Calculations on NaN3 (C2/m) with HSE06 yield a HSE06 bulk modulus of 24 GPa, an elastic shear modulus μ at the HSE06 level of 7 GPa and a HSE06 Young's modulus of 19 GPa. When NaN3 (C2/m) is measured, the bulk modulus is 17.56 GPa (equation of state).
Calculations on CsPbCl3 (P21/m) with r2SCAN+rVV10 yield a heat of formation of -1.79 eV per atom.
Calculations on Ag1 As1 Li2 (No. 194) with HSE06 yield a calculated bandgap energy of 0.00 eV.
With PBE, we obtain for B4 Er1 V1 (No. 65) an average volume per atom of 9.9 Å3/atom. When B4 Er1 V1 (Pbam) is measured, the volume is 9.90 Å³/atom (293 K, diffraction).
Calculations on Cd1 Hg1 Sn2 Sr4 (No. 123) with r2SCAN yield a heat of formation of -0.68 eV per atom.
Calculations on C3 Mg1 Ta2 (No. 71) with r2SCAN yield an average volume per atom of 11.2 Å3/atom.
Calculations on In1 Na3 O3 (No. 12) with PBE yield a calculated bandgap energy of 1.49 eV.
Calculations on Cu1 Ga2 Gd1 Ni1 Zn1 (No. 63) with r2SCAN+rVV10 yield a theoretical density of 8.38 g/cm³, an atomization energy per atom of 3.90 eV per atom and a D(EF) of 0.433 per eV per atom.
Calculations on Cd1 F7 Rb1 Zr1 (No. 63) with r2SCAN yield an average volume per atom of 16.1 Å3/atom.
With PBEsol, we obtain for O4 Pb1 Sc2 (No. 63) an average volume per atom of 12.8 Å3/atom.
Calculations on Cs2ZrO3 (cesium metazirconate) (No. 63) with r2SCAN yield a theoretical density of 5.15 g/cm³, a signed distance to the hull of all other phases (positive above) of -70 meV/atom and an atomization energy per atom of 5.26 eV per atom. Experiment gives it a density of 5.2 g/cm³ (orthorhombic, theoretical (X-ray) density).
Calculations on As1 Hg1 O4 Rb1 (No. 82) with HSE06 yield a magnetic moment per atom of 0.00 μB/atom.
With r2SCAN, we obtain for Ca1 Cu5 (No. 191) a theoretical density of 6.72 g/cm³, an atomization energy per atom of 3.71 eV per atom and a D(EF) of 0.38 per eV per atom.
With PBE, we obtain for Ga1 Hf2 Zn1 (No. 139) an average volume per atom of 18.2 Å3/atom.
With r2SCAN, we obtain for KTcO(AsO4) (C2/c) a heat of formation of -1.61 eV per atom.
With HSE06, we obtain for Cd4 Hg1 Se5 (No. 156) a calculated minimum vertical gap between the valence and conduction bands of 0.95 eV.
With PBE, we obtain for Hf2Al4C5 (R-3m) a theoretical density of 6.63 g/cm³, a signed distance to the hull of all other phases (positive above) of 23 meV/atom, an atomization energy per atom of 6.37 eV per atom and a D(EF) of 0.18 per eV per atom.
Calculations on Al2SiO5 (P21/m) with r2SCAN yield a heat of formation of -3.19 eV per atom. Experimentally, Al2SiO5 (sillimanite, Pnma) has a formation enthalpy of -623.7 kcal/mol (298 K).
With a learned potential, which relaxed it where DFT didn't, we obtain for O4 Rb2 Re1 (No. 111) a relaxed volume (MLIP only) of 26.17 Å3/atom, an energy of formation from structural optimisation using only a machine-learning force field of -1.755 eV per atom and an energy above hull after MLIP-only relaxation of 129 meV/atom.
Calculations on Ir1 Ni1 O6 Sr2 (No. 148) with r2SCAN+U yield a calculated minimum vertical gap between the valence and conduction bands of 0.85 eV.
With r2SCAN+rVV10, we obtain for Au1 Cs3 Ge4 (No. 59) an average volume per atom of 35.5 Å3/atom. Experiment gives it a volume of 35.69 Å³/atom (diffraction).
Calculations on Cs2 Cu1 S4 V1 (No. 70) (gap: HSE06, wavelength: 589, thickness: 500) with r2SCAN+rVV10 yield a calculated Kane energy at the minimum direct band gap of 0.02 eV.
Calculations on RbFeO2 (rubidium ferrite) (No. 122) with HSE06 yield a largest local moment of 3.72 μ_B, a spontaneous magnetization of 0.00 T and a min(E_non-FM) − EFM of -319 meV per magnetic atom. In the lab, RbFeO2 (Pbca) shows an ordered moment of 3.925 μB (for Fe, neutron powder diffraction).
With r2SCAN+D4, we obtain for Zr(HPO3)2 (zirconium phosphite) (No. 164) a vacuum-level shift from one side of a freestanding layer to the other of 0.00 eV.